PBEsol, at 300 K with vibrations run on RhTe2 (Pnnm) finished: PBEsol volume at 300 K including vibrational effects = 23.59 Å³ per atom [experimental value: RhTe2 (Pa-3): volume = 22.27 Å³/atom (diffraction)]
PBEsol, at 300 K with vibrations run on AlB2-type B2Lu finished: PBEsol volume at 300 K including vibrational effects = 10.98 Å³ per atom [experimental value: volume = 11.26 Å³/atom (diffraction)]
PBEsol, at 300 K with vibrations run on Mo3Nb (Fm-3m) finished: PBEsol volume at 300 K including vibrational effects = 15.87 Å³ per atom
PBEsol, at 300 K with vibrations run on Cu2P5Si3 (Imm2) finished: PBEsol volume at 300 K including vibrational effects = 17.66 Å³ per atom
PBEsol, at 300 K with vibrations run on AgZnIn4 (I422) finished: PBEsol volume at 300 K including vibrational effects = 22.14 Å³ per atom
PBEsol, at 300 K with vibrations run on BHf3N (R-3m) finished: PBEsol volume at 300 K including vibrational effects = 14.42 Å³ per atom
PBEsol, at 300 K with vibrations run on CSi3Ti5 (P63/mcm) finished: PBEsol volume at 300 K including vibrational effects = 13.62 Å³ per atom
PBEsol, at 300 K with vibrations run on Al7Ga2 (Cmmm) finished: PBEsol volume at 300 K including vibrational effects = 16.90 Å³ per atom
PBEsol, at 300 K with vibrations run on N2TiYb (R-3m) finished: PBEsol volume at 300 K including vibrational effects = 11.15 Å³ per atom
PBEsol, at 300 K with vibrations run on CrP2 (Cmc21) finished: PBEsol volume at 300 K including vibrational effects = 12.55 Å³ per atom
PBEsol, at 300 K with vibrations run on Cs2F6NaRh (Fm-3m) finished: PBEsol volume at 300 K including vibrational effects = 16.97 Å³ per atom
PBEsol, at 300 K with vibrations run on half-Heusler TaFeSb (F-43m) finished: PBEsol volume at 300 K including vibrational effects = 17.11 Å³ per atom
PBEsol, at 300 K with vibrations run on Hg3RhTm4 (P4/mmm) finished: PBEsol volume at 300 K including vibrational effects = 22.47 Å³ per atom
PBEsol, at 300 K with vibrations run on Hg3Tl4 (I-43d) finished: PBEsol volume at 300 K including vibrational effects = 28.43 Å³ per atom
PBEsol, at 300 K with vibrations run on ZrAuAl (F-43m) finished: PBEsol volume at 300 K including vibrational effects = 20.54 Å³ per atom
PBEsol, at 300 K with vibrations run on GaGe3Si6 (I-4m2) finished: PBEsol volume at 300 K including vibrational effects = 21.19 Å³ per atom
PBEsol, at 300 K with vibrations run on Os4RaSb12 (Im-3) finished: PBEsol volume at 300 K including vibrational effects = 24.28 Å³ per atom
PBEsol, at 300 K with vibrations run on DyGaPt (Pnma) finished: PBEsol volume at 300 K including vibrational effects = 19.06 Å³ per atom
PBEsol, at 300 K with vibrations run on La3OSc (Pm-3m) finished: PBEsol volume at 300 K including vibrational effects = 25.83 Å³ per atom
PBEsol, at 300 K with vibrations run on B2C2Tb (P4/mbm) finished: PBEsol volume at 300 K including vibrational effects = 10.15 Å³ per atom [experimental value: volume = 10.29 Å³/atom (diffraction)]
PBEsol, at 300 K with vibrations run on B2 MgTl finished: PBEsol volume at 300 K including vibrational effects = 24.38 Å³ per atom [experimental value: volume = 23.88 Å³/atom (diffraction)]
PBEsol, at 300 K with vibrations run on NSbSm2 (P4/nmm) finished: PBEsol volume at 300 K including vibrational effects = 23.76 Å³ per atom
PBEsol, at 300 K with vibrations run on B10N2Zr7 (R-3m) finished: PBEsol volume at 300 K including vibrational effects = 10.54 Å³ per atom
PBEsol, at 300 K with vibrations run on La3P8Th5 (R-3m) finished: PBEsol volume at 300 K including vibrational effects = 25.38 Å³ per atom
PBEsol, at 300 K with vibrations run on SrZr3N4 (R-3m) finished: PBEsol volume at 300 K including vibrational effects = 13.04 Å³ per atom
PBEsol, at 300 K with vibrations run on HPd6Sc2 (P4/mmm) finished: PBEsol volume at 300 K including vibrational effects = 14.09 Å³ per atom
PBEsol, at 300 K with vibrations run on oP10-B4Cr finished: PBEsol volume at 300 K including vibrational effects = 7.30 Å³ per atom [experimental value: B4Cr (Immm): volume = 7.48 Å³/atom (293 K, diffraction)]
PBEsol, at 300 K with vibrations run on CaSrTl14 (P4/mmm) finished: PBEsol volume at 300 K including vibrational effects = 29.16 Å³ per atom
PBEsol, at 300 K with vibrations run on GaAl3 (Pm-3m) finished: PBEsol volume at 300 K including vibrational effects = 16.79 Å³ per atom
PBEsol, at 300 K with vibrations run on NaPd2Si2 (I4/mmm) finished: PBEsol volume at 300 K including vibrational effects = 16.91 Å³ per atom
PBEsol, at 300 K with vibrations run on B2Ru2Y (Fddd) finished: PBEsol volume at 300 K including vibrational effects = 14.12 Å³ per atom
PBEsol, at 300 K with vibrations run on CaSrTl16 (P4/mmm) finished: PBEsol volume at 300 K including vibrational effects = 29.17 Å³ per atom